[r2SCAN] Li2BeZnAs2 in I-42d: ΔEf = -0.57 eV/atom
[r2SCAN+rVV10] InPCl8 in I-4: net magnetic moment μ = 0.00 Bohr magnetons per atom
[r2SCAN] Mg13GeO12 in P4/nmm: polarization-dependent reflectance difference (555 nm) = 19 points
[GW (G0W0 from r2SCAN)] Rb2Te2 in Pbam, start: r²SCAN: calculated VBM–CBM gap = 1.74 eV
[r2SCAN] Mn5Ni2Bi4 in F-43m: ΔEf = -0.08 eV/atom
[r2SCAN] NiCu7 in Fm-3m: phonon-limited resistivity at 300 K along the most conductive direction (r2SCAN, with any spin-orbit correction) = 2.78 μΩ-cm
[r2SCAN] Mg6SiO8 in Fm-3m: average volume per atom = 9.6 Å3/atom
[r2SCAN+rVV10] Rb2In2O3 in R32: average volume per atom = 20.1 Å3/atom
[r2SCAN+U] Lu3BiMo2O12 in P2/c, (100) surface: IP = 6.60 eV
[r2SCAN] CaDy2Ta2WN6 in Pnma, (102) surface: vacuum work function = 2.52 eV
[r2SCAN] GeB3 in Imma: clamped-ion permittivity ε∞ computed with the r2SCAN functional = 10.39
[HSE06] benitoite-type BaSi4O9: net magnetic moment μ = 0.00 Bohr magnetons per atom
[r2SCAN] tungsten hemicarbide in Pbcn: ΔEf = -0.01 eV/atom [observed: W2C (phase not stated): formation enthalpy = -6.3 kcal/mol (298 K, combustion calorimetry)]
[r2SCAN] Pa2U2C3 in C2/m: ΔEf = -0.30 eV/atom
[r2SCAN] Zr3WC4 in R-3m: mass density = 8.56 g/cm3, energy above the lowest-energy combination of other phases = 69 meV atom⁻¹, cohesive energy = 7.66 eV/atom, density of states at the Fermi level = 0.26 per eV per atom
[r2SCAN] lutetium monochloride in P-6m2: shear modulus μ = 38 GPa, Young's modulus E = 92 GPa
[HSE06] SbBrF2 in Pca21: calculated direct band gap = 4.93 eV, bandgap calculated with spin–orbit coupling (SOC) = 4.61 eV
[r2SCAN] PaMn2 in I4/mmm: bulk modulus B0 = 79 GPa
[DD-r2SCANH] MgAl2SiN4 in Pmn2_1: calculated VBM–CBM gap = 6.72 eV
[HSE06] BiNbO4 in C2/c: average volume per atom = 13.1 Å3/atom [observed: BiNbO4 (P-1): volume = 13.55 Å³/atom (diffraction)]
[r2SCAN] ZnCo2O4 in Fd-3m: fully quasi-harmonic mean linear thermal expansivity at T = 300 K computed with r2SCAN = 5.0 10⁻⁶/K, fraction of the positive contribution to thermal expansion canceled by modes with negative Grüneisen parameters at 300 K (r2SCAN) = 1 %, phonon thermal conductivity divided by linear expansion coefficient at 300 K from r2SCAN = 11.78 MW/m
[HSE06] LaY3O6 in Ia-3: calculated direct band gap = 5.56 eV, bandgap calculated with spin–orbit coupling (SOC) = 5.46 eV, mass density = 5.32 g/cm3, energy above the lowest-energy combination of other phases = 26 meV atom⁻¹
[Boltzmann equation in PET-MAD, on a structure that the potential relaxed and DFT didn't] Cu13Mg3Co4Pt3Rh3O26 in R3, temperature: 300, grain: 50: mean phonon thermal conductivity κph at 300 K and 50 nm grain size from the Boltzmann transport equation with a machine-learned interatomic potential = 4.44 W m⁻¹ K⁻¹
[HSE06] SbAs3O6 in P2_1: ΔEf = -1.22 eV/atom